Computed values

Q: What does PBEsol, harmonic, on the crystal relaxed again in that give for RbCoF3 (space group Pm-3m, No. 221) (remark: without LO-TO splitting)?
A: The highest optical phonon frequency at Γ is 373 cm^-1.
Measurements on it find a highest zone-centre phonon of 372.6 cm⁻¹ (infrared reflectivity fit).

Q: What does LDA give for AlTi4N3 MAX phase (remark: without LO-TO splitting)?
A: The highest optical phonon frequency at Γ is 639 cm^-1.
As measured, it has a highest zone-centre phonon of 596 cm⁻¹ (highest Raman-active mode, E1g, Raman spectroscopy).

Q: What does B3LYP give for rock salt CaSe (remark: without LO-TO splitting)?
A: The highest optical phonon frequency at Γ is 164 cm^-1.
In the lab, it shows a highest zone-centre phonon of 168 cm⁻¹ (single crystal, infrared reflection).

Q: What does LAK give for TmPO4 (space group I4_1/amd, No. 141) (remark: without LO-TO splitting)?
A: The highest optical phonon frequency at Γ is 1063 cm^-1.
In the lab, TmPO4 (I41/amd) shows a highest zone-centre phonon of 1061 cm⁻¹ (295 K, micro-Raman).

Q: What does HSE06+D3 give for brucite (Mg(OH)2) (remark: without LO-TO splitting)?
A: The highest optical phonon frequency at Γ is 3901 cm^-1.
Experiment gives it a highest zone-centre phonon of 3697 cm⁻¹ (brucite, powder, FTIR).

Task: estimate the r²SCAN+rVV10 result for B1 PbS (remark: without LO-TO splitting).
Answer: highest optical phonon frequency at Γ 61 cm^-1
In experiments on PbS (Fm-3m), the highest zone-centre phonon is 65 cm⁻¹ (at 300 K).

Q: What does AM05 give for α-CuGaO2 (remark: without LO-TO splitting)?
A: The highest optical phonon frequency at Γ is 702 cm^-1.
In experiments on CuGaO2 (R-3m), the highest zone-centre phonon is 729 cm⁻¹ (rhombohedral delafossite, Raman spectroscopy).

Task: estimate the PET-MAD, harmonic, on a structure that the potential relaxed and DFT didn't result for SrBi2Nb2O9 (space group Cmc21) (remark: without LO-TO splitting).
Answer: highest optical phonon frequency at Γ 847 cm^-1

Task: estimate the r²SCAN+D4 result for 2H-SnS2 (space group P-3m1) (remark: without LO-TO splitting).
Answer: highest optical phonon frequency at Γ 345 cm^-1
Experimentally, it has a highest zone-centre phonon of 339 cm⁻¹ (single crystal, room-temperature far-infrared reflectivity).

Task: estimate the PET-MAD, harmonic, on a structure that the potential relaxed and DFT didn't result for O3-LiCoO2 (remark: without LO-TO splitting).
Answer: highest optical phonon frequency at Γ 602 cm^-1
When it is measured, the highest zone-centre phonon is 594 cm⁻¹ (powder, Raman mapping).

Q: What does HSE06 give for chalcopyrite CuGaS2 (space group I-42d) (remark: without LO-TO splitting)?
A: The highest optical phonon frequency at Γ is 364 cm^-1.
When it is measured, the highest zone-centre phonon is 372 cm⁻¹ (chalcopyrite, Raman spectroscopy).

Q: What does BEEF-vdW give for TbMnO3 (space group Pnma) (remark: without LO-TO splitting)?
A: The highest optical phonon frequency at Γ is 611 cm^-1.
As measured, it has a highest zone-centre phonon of 612.2 cm⁻¹ (powder, polarized micro-Raman at room temperature).